crystal; space group; case; functional; remark; result; experiment
trigonal Co2IrSi5Ti; No. 156; (0001) biaxial strain, ε = +1%; HSE06 hybrid DFT; -; computed band gap 0.00 eV; -
monoclinic MgMn2O3; No. 12; -; r2SCAN meta-GGA; -; net magnetic moment 1.67 μB/atom; -
HfNi2Ru4Zn; Amm2; -0.75% biaxial strain in the (001) plane; GGA-PBEsol; -; computed band gap 0.00 eV; -
tetragonal LaPb2Ru2Sr; No. 99; -; HSE06 hybrid DFT; -; bulk modulus 55 GPa; -
tetragonal NiRuSc4; No. 97; 4 GPa; PET-OMat-S (machine-learned potential); -; volume 18.7 Å³/atom; -
orthorhombic AgC2N3; No. 63; -; r2SCAN+D3(BJ); doubtful; lattice constant c 16.06 Å; -
monoclinic AlAsLaP; No. 8; -; B1WC; -; computed band gap 0.73 eV; -
trigonal Ga2NP3Sb2; No. 156; -; HSE06 hybrid DFT; doubtful: it includes the strain energy of another functional's geometry; formation energy 0.13 eV/atom; -
D8m Si3W5; -; (110) biaxial strain, ε = -0.8%; r2SCAN meta-GGA; -; "lattice constant a 9.613 Å; lattice constant c 4.895 Å; density 14.74 g/cm³; mean distance to the nearest neighbour 2.502 Å; shortest distance from W to its first shell of neighbours 2.447 Å; longest distance from W to its first shell of neighbours 3.230 Å"; "unstrained Si3W5 (I4/mcm): density 14.4 g/cm³ (298 K); unstrained Si3W5 (Si3W5 type, I4/mcm): a = 9.605, c = 4.964 Å"
Ag3CuS2; I41/a; +1.6% biaxial strain in the (001) plane; DD-r2SCANH; -; computed band gap 1.96 eV; unstrained Ag3CuS2 (jalpaite, I41/amd): band gap 1.05 eV (298 K, direct)
Ni8Li; I4/mmm; -; MACE-MPA-0 (machine-learned potential); -; volume 11.0 Å³/atom; -
monoclinic ordered Zn0.5Cd0.5Se2; No. 14; -; SevenNet-l3i5 (machine-learned potential); without LO-TO splitting; highest zone-center phonon frequency 260 cm-1; -
tetragonal AuCs5O2Se; No. 123; -; MACE-MPA-0 (machine-learned potential); -; lowest optical phonon at the zone centre (negative if imaginary) 18.12 cm⁻¹; -
trigonal IO6PtRb; No. 163; -; GGA-PBEsol; doubtful; hole mass (harmonic mean over directions) 4.468 m_e; -
monoclinic Br2Cl2I2Rb2Te; No. 12; -1.5% strain applied along the [010] axis; PET-OMAD-S+D3(BJ) (machine-learned potential); -; volume 32.7 Å³/atom; -
tetragonal AgAl3Cu3; No. 107; -; GGA-PBEsol; doubtful: the k-mesh, or the interpolation on it, may be too coarse; "lattice constant a 3.181 Å; lattice constant c 18.88 Å"; -
rhombohedral ordered Sb2S0.5Se1.5Te; No. 160; (0001) biaxial strain, ε = -3%; HSE06+D3; -; computed band gap 0.60 eV; -
orthorhombic ordered Hf1.5Zr1.5TaN; No. 69; -; GGA-PBEsol; -; formation energy -0.73 eV/atom; -
orthorhombic Fe3MnNiPd3; No. 25; -; GGA-PBEsol; -; net magnetic moment 1.72 μB/atom; -
tetragonal CuO4RbW; No. 82; (001) biaxial strain, ε = -3%; DFT-LDA; -; computed band gap 1.76 eV; -
chalcopyrite AgAlS2; -; -; PET-OMat-S+D3(BJ) (machine-learned potential); -; volume 20.8 Å³/atom; volume 20.80 Å³/atom (diffraction)
rhombohedral Ga2N3Ti5; No. 166; 2 GPa; PET-OMat-S (machine-learned potential); -; volume 12.3 Å³/atom; -
orthorhombic Au5Ge6Pd3Sn2Sr4; No. 42; -; r2SCAN meta-GGA; -; "lattice constant a 8.944 Å; lattice constant b 8.965 Å; lattice constant c 21.65 Å; density 8.909 g/cm³; mean distance to the nearest neighbour 2.733 Å"; -
MoCr4Zn; F-43m; -; HSE06 hybrid DFT; -; lowest optical phonon at the zone centre (negative if imaginary) 188.1 cm⁻¹; -